{"formula": "rocksalt germanium(II) selenide", "xc": "PET-OMat-S (machine-learned potential)", "average volume per atom [A^3/atom]": 22.8, "experiment": "GeSe (Pnma): volume = 22.91 Å³/atom (diffraction)"}
{"formula": "AlGa2As3", "sg": "No. 115", "xc": "GFN1-xTB (tight binding)", "average volume per atom [A^3/atom]": 23.2}
{"formula": "SnGe3SSe3", "sg": "No. 6", "case": "+3.6% uniaxial strain along [010], other dimensions held", "xc": "GW (G₀W₀@PBE)", "theoretical Eg [eV]": 1.14}
{"formula": "BST 50/50", "sg": "No. 123", "case": "+1.2% biaxial strain in the (100) plane", "xc": "DFT (PBE)", "strain energy per atom [meV per atom]": 3.310, "mean in-plane stress σ∥ (positive = tensile) [GPa]": 3.626}
{"formula": "MoW2O9", "sg": "No. 65", "case": "+3.38% shear strain between [001] and [100]", "xc": "DFT (PBEsol)", "strain energy per atom [meV per atom]": 3.150, "shear stress component [GPa]": 2.023}
{"formula": "ordered Ge0.25Si0.75", "sg": "No. 156", "case": "-1.2% biaxial strain in the (0001) plane", "xc": "GW (G₀W₀@PBE)", "theoretical lowest direct bandgap [eV]": 1.439}
{"formula": "Al2GaBN4", "sg": "No. 156", "xc": "DFT (PBE)", "remark": "without LO-TO splitting", "highest-frequency Γ mode without LO–TO splitting [1/cm]": 1079}
{"formula": "NiPdGe2", "sg": "No. 31", "xc": "SCAN", "theoretical Eg [eV]": 0.00}
{"formula": "ordered Ge0.2Si0.8C", "sg": "No. 160", "case": "on the lattice of SnSi4C5", "xc": "GFN1-xTB (tight binding)", "directional harmonic mean hole mass ⟨1/mh*⟩⁻¹ [m₀]": 0.716}
{"formula": "YScO3", "sg": "No. 12", "xc": "DFT (PBEsol)", "average nearest-neighbor distance at the 4-coordinate Y site [Å]": 2.195}
{"formula": "VAsH", "sg": "Immm", "case": "on the lattice of VAsF", "xc": "DFT (PBEsol)", "density of electronic states g(E) within roughly 0.4 eV on either side of the Fermi level [states/eV per atom]": 0.564, "spin polarisation in the vicinity of the Fermi level [%]": 4.01, "largest on-site spin moment [μB]": 1.367}
{"formula": "Ge5Sn", "sg": "P3m1", "xc": "MACE-MPA-0 (machine-learned potential)", "E_form [eV per atom]": 0.03}
{"formula": "ordered GaP0.75Sb0.25", "sg": "No. 38", "case": "+1.5% uniaxial strain along [100]", "xc": "DFT (PBE)", "strain energy per atom [meV per atom]": 1.642, "axial stress under uniaxial loading (tensile positive) [GPa]": 1.568}
{"formula": "Co3PtGe2Si2", "sg": "No. 6", "xc": "DFT (r2SCAN)", "average volume per atom [A^3/atom]": 13.0}
{"formula": "Fe4Li4PAs3", "sg": "No. 38", "xc": "DFT (PBEsol)", "E_form [eV per atom]": -0.54}
{"formula": "Au2MgSiS4", "case": "2D sheet", "xc": "DFT (PBEsol)", "theoretical Eg [eV]": 1.89}
{"formula": "ordered Si0.5Ge0.5", "sg": "No. 164", "case": "on the lattice of SiSn", "xc": "GFN1-xTB (tight binding)", "remark": "without LO-TO splitting", "highest-frequency Γ mode without LO–TO splitting [1/cm]": 337, "experiment": "Si0.5Ge0.5 (diamond-type random alloy, Fd-3m): highest zone-centre phonon = 490 cm⁻¹ (film, 300 K, Raman scattering)"}
{"formula": "WNbSi4", "sg": "No. 38", "xc": "PBE+rVV10L", "remark": "doubtful: it includes the strain energy of another functional's geometry", "E_form [eV per atom]": -0.19}
{"formula": "Lu2CdS4", "sg": "Fd-3m", "xc": "HSE06@PBE", "theoretical Eg [eV]": 2.13, "experiment": "band gap = 2.5 eV (powder, 300 K, optical)"}
{"formula": "Li2TaNbO6", "sg": "Cm", "xc": "MACE-MPA-0 (machine-learned potential)", "E_form [eV per atom]": -2.67}
{"formula": "calcium carbonate", "sg": "No. 40", "xc": "PET-OMat-S (machine-learned potential)", "average volume per atom [A^3/atom]": 12.8, "experiment": "volume = 12.22 Å³/atom (diffraction)"}
{"formula": "NbTaY2O8", "sg": "No. 5", "case": "-0.75% biaxial strain in the (100) plane", "xc": "DFT-LDA", "theoretical Eg [eV]": 3.55}
{"formula": "Nb4GeC3", "sg": "No. 215", "xc": "DFT (r2SCAN)", "average volume per atom [A^3/atom]": 16.3}
{"formula": "TaAgCs2S4", "sg": "No. 70", "xc": "DFT (PBEsol)", "remark": "doubtful", "conduction-band effective mass [m₀]": 1.09}
{"formula": "Ba2TiSnO6", "sg": "P4/mmm", "case": "-2.25% biaxial strain in the (001) plane", "xc": "DFT-LDA", "average volume per atom [A^3/atom]": 12.7}
{"formula": "Zn5CdO6", "sg": "No. 156", "xc": "DFT (PBE)", "average volume per atom [A^3/atom]": 13.1}
{"formula": "TaTiAl10", "sg": "P312", "xc": "PET-OMat-S (machine-learned potential)", "GH [GPa]": 61.82, "VRH-averaged elastic modulus E [GPa]": 153.3, "elastic stiffness constant C11 [GPa]": 160.1, "elastic stiffness constant C12 [GPa]": 62.20, "elastic stiffness constant C13 [GPa]": 61.66, "elastic stiffness constant C33 [GPa]": 194.3}
{"formula": "Hf2LaKO6", "sg": "No. 25", "xc": "MACE-MPA-0 (machine-learned potential)", "average volume per atom [A^3/atom]": 14.1}
{"formula": "Pt2SnS2Te3Se", "case": "2D sheet, +1.2% uniaxial strain along a shortest lattice vector", "xc": "DFT (PBEsol)", "strain energy per atom [meV per atom]": 1.073, "σ2D (uniaxial, tensile positive) [N/m]": 0.754}
{"formula": "Tl2TeI6", "sg": "No. 225", "xc": "vdW-DF", "remark": "doubtful: it includes the strain energy of another functional's geometry", "E_form [eV per atom]": -0.73}
{"formula": "ordered Ge0.5Si0.5O2", "sg": "No. 65", "case": "at 3 GPa", "xc": "DFT (r2SCAN)", "directional harmonic mean hole mass ⟨1/mh*⟩⁻¹ [m₀]": 1.276}
{"formula": "HgF2", "sg": "Fm-3m", "xc": "DFT (PBEsol)", "average volume per atom [A^3/atom]": 14.2, "experiment": "volume = 14.17 Å³/atom (diffraction)"}